Simulation summary

Compound & Space group & experiment & Method & Remark & Result \\
\hline
tetragonal CMgN$_{2}$ & I$\bar{4}$2d, no. 122 & - & r2SCAN & - & volume 13.8 Å³/atom \\
HoIr2BeSi & I4mm & - & PBE & 4f levels left out & computed band gap 0.00 eV \\
rhombohedral F$_{6}$MgPb$_{2}$ & R3, no. 146 & - & r²SCAN+rVV10 & - & computed band gap 4.92 eV \\
4H-Ge & - & Ge (Fd-3m): density 5.323 g/cm³ (at STP); Ge (diamond structure, Fd-3m): cohesive energy 372 kJ/mol & r²SCAN+rVV10 & - & density 5.34 g/cm³; energy above competing phases 8 meV/atom; cohesive energy 4.05 eV/atom \\
orthorhombic Bi$_{8}$CsNi$_{8}$ & Cmmm, no. 65 & - & r²SCAN+rVV10 & - & computed band gap 0.00 eV \\
triclinic MoNiO$_{3}$ & P$\bar{1}$, no. 2 & - & r²SCAN+U & the magnetic order is undecided & magnetic moment 0.00 μB/atom \\
monoclinic F$_{5}$K$_{2}$Sb & Pc, no. 7 & F5K2Sb (Cmcm): volume 17.31 Å³/atom (diffraction) & the learned potential PET-MAD, at its own relaxed structure and not DFT's & - & volume in a learned potential, at its own relaxed structure 20.84 Å³ per atom; formation energy in a learned potential, at its own relaxed structures -2.772 eV per atom; energy above rivals in a learned potential, at its own relaxed structures 65 meV per atom \\
triclinic Hf$_{4}$O$_{13}$Ta$_{2}$ & P1, no. 1 & - & HSE06 & - & formation energy -3.36 eV/atom \\
orthorhombic Br$_{2}$Sn & Pnma, no. 62 & formation enthalpy -61.4 kcal/mol (298 K) & r²SCAN+rVV10 & - & formation energy -0.79 eV/atom \\
monoclinic Bi$_{4}$Br$_{5}$Li & Cm, no. 8 & - & HSEsol & - & formation energy -0.69 eV/atom \\
UVSe3 & Pnma & - & r2SCAN & - & formation energy -1.41 eV/atom \\
tetragonal BiBr$_{4}$O$_{4}$Y$_{3}$ & P4mm, no. 99 & - & r²SCAN+rVV10 & - & volume 20.3 Å³/atom \\